DFT (r2SCAN) gives Cu3CrTe3S (space group R3m, no. 160) a maximum sphere-projected spin moment of 2.20 Bohr magnetons.
r2SCAN+U gives CoBO3 (space group P-1, no. 2) a maximum sphere-projected spin moment of 2.85 Bohr magnetons.
r2SCAN+U predicts that the nickel molybdenum oxide Ni2Mo3O8 (space group P63mc, no. 186) has a maximum sphere-projected spin moment of 1.70 Bohr magnetons and an energy by which the best altermagnetic configuration is favored over the best non-altermagnetic one of -1.2 meV per magnetic atom. Experimentally, it has an ordered moment of 1.1 μB (hexagonal, polar honeycomb M2Mo3O8 type, single crystal, for Ni, 2 K, single-crystal neutron diffraction).
DFT (r2SCAN) gives YbMnSi (space group Pnma) a maximum sphere-projected spin moment of 3.73 Bohr magnetons and an energy by which the best altermagnetic configuration is favored over the best non-altermagnetic one of -90 meV per magnetic atom.
DFT (r2SCAN) predicts that the Ti-Co-In compound Ti2Co2In (space group Immm, no. 71) has a maximum sphere-projected spin moment of 1.20 Bohr magnetons.
DFT (r2SCAN) gives the U-Ir-Al compound UIrAl (space group P-62m, no. 189) a maximum sphere-projected spin moment of 1.93 Bohr magnetons. In the lab, it shows an ordered moment of 0.93 μB (for U, give or take 0.1, at a low temperature, by neutron diffraction, on a single crystal).
r2SCAN+rVV10 gives the nickel aluminum sulfide NiAl2S4 (space group R-3m, no. 166) a maximum sphere-projected spin moment of 1.42 Bohr magnetons.
r2SCAN+U predicts that NiTe6O13 (space group R-3, no. 148) has a maximum sphere-projected spin moment of 1.72 Bohr magnetons.
r2SCAN+U+rVV10 predicts that Mn(N2H5)2(SO4)2 (space group P-1, no. 2) has a maximum sphere-projected spin moment of 4.27 Bohr magnetons.
r2SCAN+U gives the sodium silver chromium chloride NaAgCrCl6 (space group C2, no. 5) a maximum sphere-projected spin moment of 2.70 Bohr magnetons.
DFT (r2SCAN) predicts that Na2Sc2TcO6 (space group C2/m) has a maximum sphere-projected spin moment of 1.72 Bohr magnetons.
r2SCAN+U predicts that the magnesium manganese iron oxide Mg6MnFeO8 (space group P4/mmm, no. 123) has a maximum sphere-projected spin moment of 4.15 Bohr magnetons.
r2SCAN+rVV10 predicts that the yttrium manganese telluride Y3MnTe (space group P21/m, no. 11) has a maximum sphere-projected spin moment of 3.54 Bohr magnetons.
DFT (r2SCAN) gives the magnesium iron ruthenium arsenide Mg2FeRuAs2 (space group C2/m, no. 12) a maximum sphere-projected spin moment of 2.82 Bohr magnetons.
r2SCAN+U predicts that Ni3OF5 (space group Amm2, no. 38) has a maximum sphere-projected spin moment of 1.81 Bohr magnetons.
r2SCAN+U+rVV10 predicts that Rb3Cd2MnCl9 (space group P-3m1) has a maximum sphere-projected spin moment of 4.46 Bohr magnetons.
r2SCAN+U gives the nickel molybdenum oxide NiMoO4 (space group P21/c, no. 14) a maximum sphere-projected spin moment of 1.70 Bohr magnetons and an energy by which the best altermagnetic configuration is favored over the best non-altermagnetic one of -4.1 meV per magnetic atom. Experiment gives NiMoO4 (C2/m) an ordered moment of 1.45 μB (for Ni, 1.5 K, neutron powder diffraction).
r2SCAN+U+rVV10 predicts that TlMnICl2 (space group P21/m) has a maximum sphere-projected spin moment of 4.33 Bohr magnetons.
DFT (r2SCAN) gives YbBi2O4I (space group P4/mmm, no. 123) a maximum sphere-projected spin moment of 0.90 Bohr magnetons.
DFT (r2SCAN) predicts that Ru2CrGe (space group Fm-3m) has a maximum sphere-projected spin moment of 2.33 Bohr magnetons. As measured, it has an ordered moment of 1.45 μB (powder, for Cr, 5 K, neutron diffraction).
DFT (r2SCAN) predicts that the Ba-Al compound Ba5Al (space group P4/mmm, no. 123) has a maximum sphere-projected spin moment of 0.22 Bohr magnetons.
r2SCAN+U+rVV10 gives the potassium copper molybdenum bromide KCu2MoBr8 (space group P-1, no. 2) a maximum sphere-projected spin moment of 2.30 Bohr magnetons.
r2SCAN+rVV10 predicts that Rb2TcBr2Cl4 (space group I4/mmm, no. 139) has a maximum sphere-projected spin moment of 2.07 Bohr magnetons.
r2SCAN+U predicts that the strontium neptunium oxide Sr2NpO5 (space group C2/c, no. 15) has a maximum sphere-projected spin moment of 0.99 Bohr magnetons and an energy by which the best altermagnetic configuration is favored over the best non-altermagnetic one of -0.3 meV per magnetic atom.